naquite (FeSi): calculated and measured properties

Electronic dielectric constant: experiment: 200 (cubic B20, single crystal, FTIR reflectivity) | calculated: r2SCAN+D3 31.8
Lattice constant a: experiment: 4.49 Å (B20, powder, mechanically alloyed, formed alongside B2 Fe(Al,Si)); 4.48 Å (fersilicite) | calculated: RPBE 4.475 Å; GGA-PBE 4.448 Å; revPBE+D3 4.377 Å; LDA 4.369 Å; r²SCAN 4.405 Å; BEEF-vdW 4.447 Å; PBE0 4.495 Å; vdW-DF3-opt2 4.431 Å; revTPSS 4.397 Å; HSEsol 4.452 Å; HSE 4.383 Å; OFR2 4.404 Å; GGA-PBEsol 4.406 Å; r2SCAN+rVV10 4.435 Å
Young's modulus: experiment: 310 GPa; 312 GPa (polycrystal, 273 K, flexural resonance) | calculated: LDA 391 GPa; HSE 288 GPa; GGA-PBE 345.1 GPa; vdW-DF-cx 369 GPa; GGA-PBEsol 372.8 GPa; PBE0 301 GPa; r²SCAN 328 GPa; RPBE 336 GPa; vdW-DF3-opt2 355 GPa; BLYP 276 GPa; rVV10 344 GPa; HSEsol 323 GPa; WC 338.9 GPa; optB86b-vdW 356 GPa